DFT results

crystal; space group; case; method; remark; heat of formation [eV/atom]; measured
K2Hg2SO3Cl4; P21/m; -; PBEsol; -; -1.3; -
intermetallic WCo5; P-62m; -; HSE06; doubtful: it includes the strain energy of another functional's geometry; 0.3; -
lanthanum scandium oxide (LaSc3O6); R3; -; r2SCAN-L; doubtful: the cell isn't fully relaxed; -3.7; -
calcium zinc nitride (Ca2ZnN2); I4/mmm; -; LDA; -; -1.0; formation enthalpy = -379 kJ/mol (298 K, calorimetry)
magnesium gallium oxide (MgGa2O4); R3m; -; r2SCAN; -; -2.4; -
TaWS2Se2; Cm; sheet, 1 layer; PET-MAD-S 1.6 (machine-learned potential); doubtful: it includes the strain energy of another functional's geometry; -0.9; -
zirconium tin telluride (ZrSnTe4); P2/m; 2D sheet, number of layers: 1; r2SCAN+D3(BJ); -; -0.5; -
In2GaAlTe4; I-42m; -; PBEsol; -; -0.3; -